DFT results

V2AuCuAg4Te8 (I-4m2) by DSH → strong optical absorption onset E_onset at 10 μm⁻¹ 2.450 eV, R(589 nm) 29.61 %, 589 nm refractive index 3.387, 589 nm extinction coefficient 0.023, 193 nm refractive index 2.004, 193 nm extinction coefficient 1.187
In5Rh (Pmma), Pb substitutional on In (Pb_{In}) (site 2 of 4), 1 out of 20 by r2SCAN+SOC (remark: doubtful: it includes the strain energy of another functional's geometry) → ΔE_sub 0.17 eV
Ga4Cu2YCa(110) (Amm2), 7.1 Å slab by HSE06 (remark: doubtful: it includes the strain energy of another functional's geometry) → surface energy γ 1.18 J m⁻²
Zn4SiGeO8 (I-4) by WC (remark: doubtful: it includes the strain energy of another functional's geometry) → mixing energy relative to Zn2SiO4 and Zn2GeO4 in the I-42d structure 4.852 meV/atom
Eu2CN2Cl2(100) (C2/m), 4.7 Å slab by HSE12 → ionization potential (IP) 4.53 eV
Al4AgNi3 (P4/mmm), Fe substitutional on Ni (Fe_{Ni}) (site 1 of 2), 1 out of 12 by GGA-PBEsol → density of states within about 0.4 eV of the Fermi energy 0.377 states/eV per atom, spin polarization near the Fermi level 1.03 %, total magnetization of the cell 1.159 Bohr magnetons, largest single-site spin moment (m_max) 0.980 Bohr magnetons
Ga2Pd7Sc (I4/mmm), Li substitutional on Pd (Li_{Pd}) (4-fold site), 7.14% Li doping by r²SCAN → density of states within about 0.4 eV of the Fermi energy 0.254 states/eV per atom
delafossite copper indium oxide (R-3m), Mo substitutional on Cu (Mo_{Cu}), 1 out of 7 by GAM → total magnetization of the cell 4.926 Bohr magnetons, largest single-site spin moment (m_max) 3.571 Bohr magnetons
Pt3U (P63/mmc) by LDA → density of states within about 0.2 eV of the Fermi energy 1.811 states/eV per atom, spin polarization near the Fermi level 64.72 %, largest single-site spin moment (m_max) 0.949 Bohr magnetons [observed: ordered moment = 0.02 μB (for U, neutron scattering)]
Ba4InO (I41/a) by mBEEF → calculated E_gap 0.00 eV
Al3Ni2Mn(110) (P4/mmm), 7.9 Å slab by HSE12 → vacuum work function 4.77 eV
GaZn2CuSe4 (R3m) by r²SCAN → unit-cell parameter a 4.014 Å, c lattice constant 39.02 Å
SnS (stannous sulfide) (P212121) by GW (G₀W₀@r2SCAN) → calculated E_gap 1.78 eV [observed: SnS (herzenbergite, Pnma): band gap = 1.1 eV (indirect)]
PbGe3STe2Se (Cm) by r²SCAN → volume 26.9 Å³/atom
Cs2NH5 (Cm), (010) surface, 4.4 Å film by r²SCAN (remark: doubtful) → calculated E_gap 3.10 eV
Ag6TeO6 (silver orthotellurate) (R-3) by GGA-PBEsol → bulk elastic modulus 69 GPa
AlZn4Pd5(110) (P4/mmm), 4.4 Å slab by BEEF-vdW → density of states within about 0.2 eV of the Fermi energy 0.451 states/eV per atom
Ti2Ag (I4/mmm) by GGA-PBEsol → density of states within about 0.4 eV of the Fermi energy 0.812 states/eV per atom
YbNi(010) (Pnma), 9.7 Å slab by PET-OMat-S (machine-learned potential) → surface energy γ 1.30 J m⁻²
WIr (P4/mmm) by r2SCAN+SOC → density of states within about 0.2 eV of the Fermi energy 0.415 states/eV per atom, Fermi velocity averaged over the Fermi surface 7.945 10⁵ m/s
A15 V3Sb (Pm-3n), As substituting for Sb, 1 in 8 by r²SCAN → unit-cell parameter a 4.881 Å, mean distance between the dopant and its 12 nearest neighbours 2.664 Å, per-atom volume change ΔV/V_0 -1.424 %
GaPt5Mg (P4/mmm), As substitutional on Ga (As_{Ga}), 1 out of 4 by PET-OMAD-S (machine-learned potential) → ΔE_sub 0.00 eV
Al3Ni2Ru2Ti (Amm2) by HSE06 → G_VRH 94.60 GPa, VRH Young's modulus 245.1 GPa, Poisson's ratio ν_H in the Hill approximation 0.295
Fe7W6 μ phase(10-11), 4.0 Å slab by GGA-PBEsol → nearest-neighbor distance averaged over all atoms 2.409 Å, film thickness (nucleus to nucleus) 3.389 Å, shortest interatomic contact 2.331 Å
Ca3MgPd8 (Cm), neutral C interstitial, 36-atom cell, from the pure elements by TM (remark: doubtful: it includes the strain energy of another functional's geometry) → formation energy 1.87 eV
Cu2CoSiO5 (C2/m) by HSEsol (remark: doubtful) → calculated maximum bandgap in the neighbourhood of the Fermi energy 3.082 eV, calculated HOMO-LUMO gap 3.082 eV, largest single-site spin moment (m_max) 2.723 Bohr magnetons
Au3Li2NaC6 (R32) by r²SCAN → bulk elastic modulus 44 GPa
TlSe-type InGaSe2 (I4/mcm), (100) surface, 8.1 Å film by HSE06 (remark: doubtful: it includes the strain energy of another functional's geometry) → surface energy γ 0.08 J m⁻²
Cu2AuMg (P4/mmm), neutral interstitial N atom (N_{i}), supercell of 32 atoms by LDA → density of states within about 0.4 eV of the Fermi energy 0.307 states/eV per atom
Y2TeSe (P4mm), (110) surface, 14.5 Å film by PET-OMAD-S (machine-learned potential) (remark: doubtful) → surface energy γ 0.34 J m⁻²
Ba3Sc2NbO9 (P-3m1) by HSEsol+SOC → density of states within about 0.4 eV of the Fermi energy 0.413 states/eV per atom
Sc2Se(10-10) (P63/mmc), 9.2 Å slab by SOGGA → vacuum work function 2.92 eV